Computed values

r2SCAN predicts that ErGa (space group Cmcm, #63) has a G of 51 GPa and a Young's modulus of 125 GPa.
r²SCAN+rVV10, harmonic predicts that CsCl-type rubidium iodide has a r2SCAN frequency of the lowest optical mode at Γ (negative values denote imaginary frequencies) of 71 1/cm, a highest Γ-point phonon frequency without LO-TO splitting (r2SCAN) of 71 1/cm, a lowest cell-doubling phonon frequency (r2SCAN, negative if imaginary) of 39 1/cm, a r2SCAN most negative phonon frequency (0 if no imaginary modes) of 0 1/cm, an upper limit of the r2SCAN phonon spectrum of 103 1/cm and a mean phonon wavenumber at the r²SCAN level of 61 1/cm. As measured, RbI (Fm-3m) has a highest zone-centre phonon of 76 cm⁻¹ (film, far-infrared transmission).
r2SCAN predicts that a (311) slab of Pd$_{3}$Se$_{4}$ (space group Fd$\bar{3}$m, #227) has a surface energy σ of 0.63 J/m².
r2SCAN gives W$_{3}$Mo (space group Fm$\bar{3}$m, #225) a formation enthalpy of -0.01 eV per atom.
r²SCAN+rVV10 predicts that a neutral Ag vacancy in LiTlAgInSe4 (space group I-4) (Ag-rich) has a defect formation enthalpy ΔH$_{f}$ of 1.09 eV.
r2SCAN predicts that moganite (silica) has a calculated minimum direct energy gap of 6.77 eV. In experiments on SiO2 (P42/mnm), the optical gap is 8.75 eV (single crystal, 290 K, optical absorption threshold).
HSE06 gives germanium arsenide (GeAs) (space group I4$_{1}$/a, #88) a calculated minimum direct energy gap of 0.43 eV and a calculated band gap with SOC of 0.18 eV. Measurements on GeAs (monoclinic layered, C2/m) find a band gap of 0.8 eV (single crystal, 77 K, scanning tunnelling spectroscopy).
r2SCAN gives Sc$_{2}$Co$_{3}$Al (space group P6$_{3}$/mmc, #194) a volumetric mass density of 5.56 g cm⁻³, an energy relative to competing phases of -6 meV/atom, a cohesive energy of 4.67 eV per atom and a DOS(E$_{F}$) of 0.71 per eV per atom.
r²SCAN+rVV10 predicts that Hg$_{3}$Cd$_{5}$P$_{16}$ (space group P1, #1) has a G of 28 GPa and a Young's modulus of 74 GPa.
HSE06 gives Al7As3P2S3 (space group Pmc21) a calculated minimum direct energy gap of 2.98 eV and a calculated band gap with SOC of 2.75 eV.
r²SCAN+rVV10 predicts that Li$_{2}$Hg$_{3}$Cd$_{6}$GeTe$_{4}$Se$_{8}$ (space group P222, #16) has a formation enthalpy of -0.57 eV per atom.
RPBE gives a (110) slab of FeAlCrO$_{4}$ (space group P4$_{1}$22, #91) an E$_{ads}$(O) from RPBE of 0.51 eV, a CO adsorption energy (RPBE) of -1.27 eV and a RPBE ΔΔE_ads (O − CO) of 1.78 eV.
r2SCAN gives Ni$_{2}$Hf$_{7}$O$_{12}$ (space group I$\bar{4}$m2, #119) a magnetic moment per atom of 0.00 μB/atom.
HSE06 gives Ag2HfO3 (space group P6322) a calculated E$_{g}$ of 2.75 eV.
r2SCAN gives Mn$_{3}$ZnGa$_{4}$ (space group P4/mmm, #123) a formation enthalpy of -0.16 eV per atom.
r2SCAN gives RuPt$_{4}$ (space group P4/nmm, #129) a G of 83 GPa and a Young's modulus of 228 GPa.
PBEsol gives the (001) face of SmFe2Si2 (space group I4/mmm, #139) (alternative slab cut, spin polarization off) a work function φ of 2.22 eV.
r2SCAN gives Rb$_{3}$MnRh$_{2}$Sn$_{4}$O$_{14}$ (space group P$\bar{1}$, #2) a volumetric mass density of 5.06 g cm⁻³ and an energy relative to competing phases of 18 meV/atom.
r2SCAN gives LaRuIrSi$_{2}$ (space group P4/nmm, #129) a G of 52.7 GPa and a Young's modulus of 143 GPa.
r²SCAN+rVV10 predicts that Ge$_{3}$Ir$_{2}$Te$_{3}$ (space group R$\bar{3}$, #148) has a volumetric mass density of 9.05 g cm⁻³, an energy relative to competing phases of -34 meV/atom and a cohesive energy of 4.75 eV per atom.
r2SCAN predicts that CdAu$_{2}$O$_{4}$ (space group Fddd, #70) has a calculated minimum direct energy gap of 1.60 eV.
PBEsol predicts that CaRh$_{5}$In$_{4}$ (space group C2/m, #12) has a bulk elastic modulus of 152 GPa.
r2SCAN predicts that tantalum nitride (TaN) (space group P6$_{3}$/mmc, #194) has a G of 235 GPa and a Young's modulus of 578 GPa. Measurements on TaN (hexagonal) find a Young's modulus of 590 GPa.
r2SCAN predicts that YNiAl$_{4}$ (space group Cmcm, #63) has a G of 66 GPa and a Young's modulus of 163 GPa.
PBE0 gives Ca$_{16}$BiSi$_{7}$O$_{31}$F (space group Cm, #8) a volumetric mass density of 3.31 g cm⁻³ and an energy relative to competing phases of 23 meV/atom.
r2SCAN predicts that a (112) slab of Rh$_{2}$TiGe (space group I4/mmm, #139) has a work function φ of 4.30 eV.
r²SCANh gives Y11CuGa20O48 (space group C2) a calculated minimum direct energy gap of 1.38 eV, a volumetric mass density of 5.78 g cm⁻³ and an energy relative to competing phases of 28 meV/atom.
r2SCAN predicts that Ta$_{5}$Re$_{2}$Pd (space group P4/mmm, #123) has a formation enthalpy of -0.27 eV per atom.
HSE06 gives pyrochlore lanthanum dititanate (space group Fd$\bar{3}$m, #227) a calculated E$_{g}$ of 4.43 eV. In the lab, La2Ti2O7 (monoclinic perovskite, P21) shows a band gap of 3.8 eV.
r²SCAN+rVV10 gives Cs$_{2}$RbCuWSeS$_{4}$ (space group P2$_{1}$/m, #11) a magnetic moment per atom of 0.00 μB/atom.
r²SCAN+rVV10 predicts that In2V3Cl8 (space group R-3m) has a formation enthalpy of -1.49 eV per atom.
r²SCAN+U predicts that CaCe2NdAl3SiO12 (space group C2/c) has a mean atomic volume of 10.4 Å^3/atom.